Simulation summary

formula; space group; functional; remark; formation energy [eV atom⁻¹]; experiment
Sr2ScO4; #139; rMS-RPBEl; -; -2.6; -
Ti2PtRhCu2Al2; P-4m2; WC; doubtful: it includes the strain energy of another functional's geometry; -0.7; -
PbCd5S6; #146; GGA-PBEsol; -; -0.6; -
NbRhIr2; P4/mmm; GGA-PBEsol; -; -0.6; -
ZnTiGa2; #123; MS-B86bl; -; -0.4; -
RhCu2Mg3; #123; r²SCAN; -; -0.2; -
BiTaO4; #30; RPA@r2SCAN; -; -2.3; -
Ca2Sn4SeS5; #65; rev-vdW-DF2; -; -1.1; -
Ti2Nb2N3; #139; r2SCAN+SOC; -; -1.5; -
TaRe; Pm-3m; AM05; -; -0.4; -
Cu2CoGeSe4; I-42m; SevenNet-l3i5 (machine-learned potential); -; -0.2; -
Al4ZnGa; #123; HSE; -; 0.0; -
HIrS2; #156; GGA-PBEsol; -; -0.3; -
Pb2TeSe6; #12; HSE; doubtful: it includes the strain energy of another functional's geometry; -0.1; -
Ge2Bi2Te5; #160; LDA; -; -0.1; Ge2Bi2Te5 (P-3m1): formation enthalpy = -210 kJ/mol (powder, 298 K, EMF of concentration cells)
Ta2W2Ru; #12; vdW-DF-C09; -; -0.1; -
Sr2AgCd; #38; GGA-PBEsol; -; -0.3; -
Cr3Si-type Nb3Pt; -; LDA; -; -0.4; -
ordered Ta0.5Nb0.5W; #44; HSE; doubtful: it includes the strain energy of another functional's geometry; -0.1; -
Mg2AuAs; #225; optB88-vdW; -; -0.5; -
Ru3Zr2Si; #164; PET-OMAD-S (machine-learned potential); -; -0.7; -
HfTa2VC3; #160; GGA-PBEsol; -; -0.6; -
CaLaRh2; #123; OFR2; -; -0.5; -
AgY4Ga3; P4/mmm; HSE; doubtful: it includes the strain energy of another functional's geometry; -0.6; -